Computed values

formula & space group & functional & remark & highest phonon wavenumber at q = 0 (without LO–TO splitting) [1/cm] & lab value \\
\hline
Zn$_{3}$SnTe$_{4}$ (zinc tin telluride) & I$\bar{4}$2m, no. 121 & PBEsol & without LO-TO splitting & 185 & - \\
h-boron nitride & - & vdW-DF3-opt2 & doubtful: the differences between the cells may be largely numerical noise or rounding; without LO-TO splitting & 1347 & highest zone-centre phonon = 1365 cm⁻¹ (hexagonal layered (h-BN), powder, Raman spectroscopy) \\
Zr2VMo & Fm-3m & HSE06 & not the ground state; doubtful; without LO-TO splitting & 220 & - \\
Zn$_{6}$Te$_{5}$S & Cm, no. 8 & HSE06+D3(BJ) & without LO-TO splitting & 293 & - \\